HfTiSe₂Te₂ (P3̄m1, #164), +1.5% strain along the [112̄0] axis, no transverse cell relaxation by HSE06+D3(BJ) (remark: without LO-TO splitting) → maximum zone-center phonon frequency (no LO-TO splitting) 303 cm⁻¹
Ti₂SiC (P4/mmm, #123), -0.5% uniaxial deformation along [100] by SevenNet-l3i5 (machine-learned potential) (remark: without LO-TO splitting) → maximum zone-center phonon frequency (no LO-TO splitting) 527 cm⁻¹
Al2NP (P3m1), -0.8% biaxial strain in the (11-20) plane by PBEsol (remark: without LO-TO splitting) → maximum zone-center phonon frequency (no LO-TO splitting) 654 cm⁻¹
LiNbSeO₆ (R3, #146) by PET-OMat-S (machine-learned potential) (remark: without LO-TO splitting) → maximum zone-center phonon frequency (no LO-TO splitting) 819 cm⁻¹
TlBiS₂ (R3̄m, #166) by r2SCAN (remark: without LO-TO splitting) → maximum zone-center phonon frequency (no LO-TO splitting) 243 cm⁻¹
Cd₃HgMn₂Te₆ (P3m1, #156) by HSE06 (remark: not the ground state; without LO-TO splitting) → maximum zone-center phonon frequency (no LO-TO splitting) 198 cm⁻¹
NiSe₂ (P3̄m1, #164), +1.2% biaxial strain parallel to (0001) by r2SCAN+D3(BJ) (remark: without LO-TO splitting) → maximum zone-center phonon frequency (no LO-TO splitting) 270 cm⁻¹
YScIn₂N₄ (C2/m, #12) by PBEsol (remark: without LO-TO splitting) → maximum zone-center phonon frequency (no LO-TO splitting) 578 cm⁻¹
ordered Hf₀.₂Zr₀.₈Se₂ (P3̄m1, #164), +3% strain along the [112̄0] axis, no transverse cell relaxation by r2SCAN+rVV10 (remark: without LO-TO splitting) → maximum zone-center phonon frequency (no LO-TO splitting) 257 cm⁻¹
Ti₂Al (P6₃/mmc, #194) by PBEsol (remark: without LO-TO splitting) → maximum zone-center phonon frequency (no LO-TO splitting) 360 cm⁻¹
Sc₃AuGa₂ (P4/mmm, #123) by PBEsol (remark: without LO-TO splitting) → maximum zone-center phonon frequency (no LO-TO splitting) 237 cm⁻¹
YHBr2 (P63/mmc) by r2SCAN+D3(BJ) (remark: without LO-TO splitting) → maximum zone-center phonon frequency (no LO-TO splitting) 1125 cm⁻¹
Ag₆Zn (C2/m, #12) by MACE-MPA-0 (machine-learned potential) (remark: without LO-TO splitting) → maximum zone-center phonon frequency (no LO-TO splitting) 142 cm⁻¹
TeSe₂ (C2, #5) by rVV10 (remark: doubtful: it relaxed to a cell whose proportions differ from the given one's by over 8%; without LO-TO splitting) → maximum zone-center phonon frequency (no LO-TO splitting) 166 cm⁻¹
zinc-blende CdSe (F-43m), +2% biaxial strain in the (110) plane by PBEsol (remark: without LO-TO splitting) → maximum zone-center phonon frequency (no LO-TO splitting) 164 cm⁻¹; vs experiment: unstrained CdSe (zincblende, F-43m): zone-centre TO phonon 169 cm⁻¹ (300 K)
In₂Ga₃BSb₆ (Pmm2, #25) by r2SCAN (remark: without LO-TO splitting) → maximum zone-center phonon frequency (no LO-TO splitting) 470 cm⁻¹
SrAgLiGe₂ (I4̄m2, #119) by r2SCAN (remark: without LO-TO splitting) → maximum zone-center phonon frequency (no LO-TO splitting) 346 cm⁻¹
ordered TaAs₀.₅P₀.₅ (Imm2, #44) by PBEsol (remark: without LO-TO splitting) → maximum zone-center phonon frequency (no LO-TO splitting) 385 cm⁻¹
In2Ga3N5 (I-4m2), at 2 GPa by HSE06 (remark: without LO-TO splitting) → maximum zone-center phonon frequency (no LO-TO splitting) 696 cm⁻¹
Sc₃AlO (Pm3̄m, #221) by LDA (remark: without LO-TO splitting) → maximum zone-center phonon frequency (no LO-TO splitting) 526 cm⁻¹
Cs2SnF3Br (I4mm) by PBEsol (remark: without LO-TO splitting) → maximum zone-center phonon frequency (no LO-TO splitting) 439 cm⁻¹
Co₂Si (P6̄2m, #189), in the Pd₂Si lattice by PBEsol (remark: without LO-TO splitting) → maximum zone-center phonon frequency (no LO-TO splitting) 329 cm⁻¹
BN (F-43m), +1.5% shear strain between [110] and [001] by r2SCAN (remark: without LO-TO splitting) → maximum zone-center phonon frequency (no LO-TO splitting) 1063 cm⁻¹; vs experiment: unstrained BN (zinc blende (cubic), F-43m): highest zone-centre phonon 1056 cm⁻¹ (Raman scattering)
Ba₃MgO (Pm3̄m, #221), +1% biaxial strain parallel to (001) by HSE06 (remark: without LO-TO splitting) → maximum zone-center phonon frequency (no LO-TO splitting) 148 cm⁻¹
Rb2LiIrI6 (P-3m1), at 2 GPa by r2SCAN (remark: doubtful: two programs disagree under PBEsol; without LO-TO splitting) → maximum zone-center phonon frequency (no LO-TO splitting) 273 cm⁻¹
CsRbAu₂O₄ (Amm2, #38), under an applied pressure of 1 GPa by HSE06 (remark: without LO-TO splitting) → maximum zone-center phonon frequency (no LO-TO splitting) 636 cm⁻¹
Hf₂NbSe₆ (R3̄, #148) by rVV10 (remark: without LO-TO splitting) → maximum zone-center phonon frequency (no LO-TO splitting) 229 cm⁻¹
HfO₂ (Pca2₁, #29) by PBEsol (remark: without LO-TO splitting) → maximum zone-center phonon frequency (no LO-TO splitting) 726 cm⁻¹; vs experiment: HfO2 (monoclinic, P21/c): highest zone-centre phonon 774 cm⁻¹ (highest Raman-active mode, Raman spectroscopy)
TiNb₄ (R3̄m, #166) by PBEsol (remark: without LO-TO splitting) → maximum zone-center phonon frequency (no LO-TO splitting) 211 cm⁻¹
SrCd₂F₆ (P3̄1m, #162) by PET-MAD-S 1.6+D3(BJ) (machine-learned potential) (remark: without LO-TO splitting) → maximum zone-center phonon frequency (no LO-TO splitting) 418 cm⁻¹
ordered Zn₀.₄Cd₀.₆Te (I4̄m2, #119) by vdW-DF2 (remark: without LO-TO splitting) → maximum zone-center phonon frequency (no LO-TO splitting) 170 cm⁻¹
LiInTe₂ (P3̄m1, #164), -0.75% uniaxial deformation along [112̄0] by HSE06 (remark: without LO-TO splitting) → maximum zone-center phonon frequency (no LO-TO splitting) 241 cm⁻¹